{"compound": "Ba3Ta6Si4O26", "space_group": "P-62m, #189", "method": "BEEF-vdW", "density [g/cm³]": 5.97, "decomposition energy ΔE_d (compound minus competing phases) [meV atom⁻¹]": -18}
{"compound": "Ca2Ni3O8(310)", "space_group": "C2/m, #12", "system": "no spin", "method": "r2SCAN+U+rVV10", "γ_surf [J m-2]": 1.63}
{"compound": "CaO", "space_group": "P63/mmc", "system": "(10-10) surface", "method": "r²SCAN", "valence band maximum below the vacuum level [eV]": 4.42}
{"compound": "CsSrSb", "space_group": "P4/nmm, #129", "method": "HSE06+D3", "ΔE_f [eV/atom]": -0.93}
{"compound": "ordered Ta0.5Nb0.5N", "space_group": "P6_3mc, #186", "method": "r²SCAN", "magnetic moment per atom [μB per atom]": 0.00}
{"compound": "Rh3Pb2Sn", "space_group": "P6/mmm, #191", "method": "r2SCAN+rVV10", "magnetic moment per atom [μB per atom]": 0.00}
{"compound": "UW9O30", "space_group": "Pmma, #51", "method": "HSE06", "magnetic moment per atom [μB per atom]": 0.00}
{"compound": "Ta2Ir2AlSb(103)", "space_group": "I-42d, #122", "method": "PBEsol", "γ_surf [J m-2]": 2.43}
{"compound": "orthorhombic Ag2SO4", "space_group": "Fddd, #70", "method": "the study of doping limits (r2SCAN, against HSE06's band edges)", "n-type Fermi-level pinning position below the conduction band edge [eV]": 1.55}
{"compound": "Fe2GaB2", "space_group": "Cmcm", "method": "r²SCAN", "average volume per atom [Å3/atom]": 9.8}
{"compound": "ThTi2O6", "space_group": "P-31m, #162", "system": "vacant oxygen site", "method": "the study of a defect in HSE06 (with r2SCAN's lattice and size correction)", "depth of the defect donor level from the conduction band edge (HSE06 hybrid functional) [eV]": 0.85, "depth of the deepest CTL from the closest band edge (HSE06 hybrid functional) [eV]": 0.85}
{"compound": "CdTe2(201)", "space_group": "Pa-3, #205", "method": "r2SCAN+rVV10", "γ_surf [J m-2]": 0.43}
{"compound": "BaLaMgWO5N", "space_group": "P1", "method": "r²SCAN", "ΔE_f [eV/atom]": -2.78}
{"compound": "quartz-type GaAsO4", "method": "r2SCAN+rVV10", "average volume per atom [Å3/atom]": 13.3, "experiment": "volume 13.61 Å³/atom (173 K, diffraction)"}
{"compound": "CuGaI4", "space_group": "I-4, #82", "method": "r²SCAN", "average volume per atom [Å3/atom]": 37.9, "experiment": "volume 35.91 Å³/atom (diffraction)"}
{"compound": "Li2Ba2Mg2Al2GeSiN8", "space_group": "C2", "method": "PBEsol ΔSCF, scaled to measurement", "estimated E_abs (Ce³⁺, lowest 4f→5d) [eV]": 2.23}
{"compound": "La4O5Te", "space_group": "I-4m2, #119", "method": "r²SCAN", "ΔE_f [eV/atom]": -3.42}
{"compound": "Bi11CmO12(SO3)6", "space_group": "P1, #1", "method": "r²SCAN", "remark": "the magnetic order is undecided", "highest magnetic moment on any atom [μ_B]": 6.48, "saturation magnetization [T]": 0.12, "magnetic energy difference ΔE = E_other − E_FM (lowest-energy other order) [meV per magnetic atom]": 0.0}
{"compound": "CsBa7Zr8O24", "space_group": "Pm-3m", "system": "neutral O vacancy", "method": "r²SCAN", "vacancy-induced change in total magnetic moment [μ_B]": 0.00}
{"compound": "NiIr3Si2(112)", "space_group": "P-4m2, #115", "system": "no spin", "method": "r²SCAN", "γ_surf [J m-2]": 2.19}
{"compound": "Ca3GeSe2S2", "space_group": "Cm, #8", "method": "r2SCAN+rVV10", "computed minimum vertical gap between the valence and conduction bands [eV]": 1.17}
{"compound": "aragonite-type PbCO3", "method": "r²SCAN", "density [g/cm³]": 6.58, "decomposition energy ΔE_d (compound minus competing phases) [meV atom⁻¹]": -75, "energy of cohesion [eV/atom]": 5.28, "experiment": "density 6.57 g/cm³ (cerussite), cohesive energy 2358.3 kJ/mol (standard enthalpy of atomisation at 298 K)"}
{"compound": "P4O6(100)", "space_group": "P2_1/m, #11", "method": "r2SCAN+rVV10", "γ_surf [J m-2]": 0.10}
{"compound": "La10Si8O3", "space_group": "P6/mmm, #191", "method": "r²SCAN", "bulk modulus [GPa]": 84}